| formula | space group | method | remark | ΔEf [eV atom⁻¹] | measured |
|---|---|---|---|---|---|
| Pt2AgCu5 | P4/mmm | r2SCAN+SOC | - | -0.08 | - |
| Rb₄CsI₄Cl | No. 71 | PET-OMAD-S (machine-learned potential) | - | -1.68 | - |
| Ge₃S₂Se₂Te₂ | No. 156 | vdW-DF-cx | doubtful: it includes the strain energy of another functional's geometry | -0.15 | - |
| Zn₂Sr₂OSe₂F₂ | No. 139 | DFT-r2SCAN | - | -2.39 | - |
| Pt5Ag | Cmmm | DFT-PBEsol | - | 0.02 | - |
| Ta₂HgO₆ | No. 44 | MACE-MPA-0 (machine-learned potential) | - | -2.40 | - |
| Zn₄Sc₃Si₂ | No. 189 | DFT-HSE06 | - | -0.60 | - |
| ZnIn2GeO6 | P-3m1 | MACE-MPA-0+D3(BJ) (machine-learned potential) | - | -1.43 | - |
| SiSe2 | Pa-3 | SCAN | doubtful: it includes the strain energy of another functional's geometry | 0.03 | SiSe2 (Ibam): formation enthalpy = -180 kJ/mol (298 K, thermochemical tables) |
| AgW₄ | No. 87 | DFT (LDA) | doubtful: it includes the strain energy of another functional's geometry | 0.47 | - |
| PtMgLiSb | No. 216 | DFT (LDA) | - | -0.65 | - |
| Nb₂Ta₂GeSi | No. 99 | LAK | - | -0.38 | - |
| ZnAl₂Ba₃ | No. 123 | DFT-PBEsol | - | -0.07 | - |
| Nb₃SeS₅ | No. 146 | r2SCAN+D3(BJ) | - | -1.20 | - |
| Zn₂Ba | No. 191 | DFT-HSE06 | - | -0.17 | - |
| Pd₂NbHf₃ | No. 99 | DFT-HSE06 | doubtful: it includes the strain energy of another functional's geometry | -0.47 | - |
| PtAu₇ | No. 225 | DFT-HSE06 | doubtful: it includes the strain energy of another functional's geometry | 0.00 | - |
| TiNb2 | Fd-3m | DFT-HSE06 | doubtful: it includes the strain energy of another functional's geometry | 0.26 | - |
| Cs2MoO2S2 | C2/c | LAK | doubtful: it includes the strain energy of another functional's geometry | -1.84 | - |
| VHfBr₆ | No. 162 | r2SCAN+D3(BJ) | - | -1.67 | - |
| stannite SnZnAg₂S₄ | - | DFT-PBEsol | - | -0.38 | - |
| Sn3Pb2SeTe4 | C2/m | DFT-PBEsol | - | -0.35 | - |
| AgKH₃ | No. 139 | BEEF-vdW | - | 0.06 | - |
| W₅Ta | No. 65 | MACE-MPA-0 (machine-learned potential) | - | -0.07 | - |